Simulation summary

hcp lanthanum (under biaxial strain of +1.6% in the (0001) plane) was studied in r2SCAN, where its strain normal to the (0001) plane equals -0.799 %. Within PBEsol, tetragonal Ba2TiPbO6 (#99) (remark: doubtful) is found to have a hole mass (harmonic mean over directions) of 1.121 m_e. Within PBEsol, B2 MgSc (uniaxially strained by +2% along [110]) is found to have a lowest optical phonon at the zone centre (negative if imaginary) of 257.2 cm⁻¹. trigonal AuCuBr2 (#156) was studied in PET-OMat-S (machine-learned potential) (remark: without LO-TO splitting), where its highest zone-center phonon equals 184 cm-1. In the lab, unstrained CeVO4 (I41/amd) shows a density of 4730 kg/m³ (295 K). In the lab, unstrained CeVO4 (zircon, I41/amd) shows a = 7.399, c = 6.482 Å (powder XRD). Within PBE, CeVO4 (I41/amd) (+0.8% biaxial strain in the (100) plane) is found to have a lattice constant c of 6.527 Å, a density of 4.759 g/cm³, a mean distance to the nearest neighbour of 1.849 Å, a shortest distance from Ce to its first shell of neighbours of 2.396 Å, a longest distance from Ce to its first shell of neighbours of 2.536 Å and a strain normal to the (100) plane of -0.412 %. As measured, NaInO2 (R-3m) has a band gap of 3.9 eV (rhombohedral delafossite, powder, diffuse reflectance spectroscopy). Within HSE06@PBE, rhombohedral sodium indate (NaInO2) (#166) is found to have a computed smallest direct gap of 3.369 eV. rhombohedral Ga4AlN2Sb3 (#160) was studied in PBEsol, where its formation energy equals 0.2 eV/atom. Within PW91, BaSnZr2O6 (Pmm2) is found to have a formation energy of -3.1 eV/atom. Within PBE+D3(BJ), trigonal NbWSSe3 (#156) (under biaxial strain of -1% in the (0001) plane) is found to have a strain normal to the (0001) plane of 0.355 %. tetragonal Sn3Ge (#115) (under biaxial strain of -0.8% in the (001) plane) was studied in PBE, where its lowest optical phonon at the zone centre (negative if imaginary) equals 41.68 cm⁻¹. Within r2SCAN, monoclinic Ag2In3 (#12) (at a pressure of 0.5 GPa) (remark: doubtful: the k-mesh, or the interpolation on it, may be too coarse) is found to have a density of states within about 0.2 eV of the Fermi level of 0.336 states/eV per atom. Within PBE, tetragonal CuAu2Sb2 (#139) (in the unit cell of LiAu2Sb2) is found to have a mean distance to the nearest neighbour of 2.947 Å and a mean distance from the Cu site to its 16 nearest neighbours of 3.679 Å. Within SCAN, monoclinic PtPdNi2Si4 (#6) (under biaxial strain of -1% in the (100) plane) is found to have a computed band gap of 0.0 eV. tetragonal Sn2CdZnO4 (#123) was studied in LDA, where its density of states within about 0.2 eV of the Fermi level equals 0.175 states/eV per atom. Within r²SCAN+rVV10, monoclinic Sn2Ge2SSe3 (#6) (under biaxial strain of -1% in the (001) plane) is found to have an energy relative to the unstrained cell of 1.500 meV/atom and a mean in-plane stress, positive in tension of -0.879 GPa. Within MACE-MPA-0 (machine-learned potential), WZrS4 (C2) is found to have a highest zone-centre vibration of the computed cell of 464.3 cm⁻¹ and an energy relative to the I-4 order of -19.73 meV/atom. Within LDA, trigonal SnPtSe4 (#164) is found to have a density of states within about 0.2 eV of the Fermi level of 0.171 states/eV per atom. orthorhombic MnFe2Pd3Ni6 (#25) (under biaxial strain of +1.6% in the (001) plane) was studied in PBEsol, where its longest distance from Mn to its first shell of neighbours equals 2.603 Å and its strain normal to the (001) plane equals -1.824 %. orthorhombic Hf2NiCu (#38) (ε_biax = +1.6% in the (010) plane, all other strains zero) was studied in PET-OMat-S (machine-learned potential), where its energy relative to the unstrained cell equals 8.024 meV/atom and its mean in-plane stress, positive in tension equals 4.674 GPa. Within PBE0@PBE, cubic Cs2NaLuCl6 (#225) (in the unit cell of Cs2NaLaCl6) is found to have a computed band gap of 7.1 eV. Within r2SCAN, cubic chromium (Cr) (#229) (at a pressure of 3 GPa) is found to have a density of states within about 0.2 eV of the Fermi level of 0.604 states/eV per atom, a mean Fermi velocity of 5.738 10⁵ m/s, a Drude plasma energy (mean over directions) of 7.332 eV and a resistivity times mean free path, ρλ (mean over directions) of 5.957 10⁻¹⁶ Ω m². In2Al2AsSb3 (Pmm2) (+0.8% biaxial strain in the (100) plane) was studied in PBEsol (remark: without LO-TO splitting), where its highest zone-center phonon equals 320 cm-1. Nb3CS2 (P-3m1) (at 12 GPa) was studied in PBEsol, where its volume equals 13 Å³/atom. Mn2SbCl (P3m1) (on the lattice of Mn2AsCl) was studied in PBEsol, where its mean distance to the nearest neighbour equals 2.508 Å and its mean distance from the Sb site to its 4 nearest neighbours equals 2.634 Å.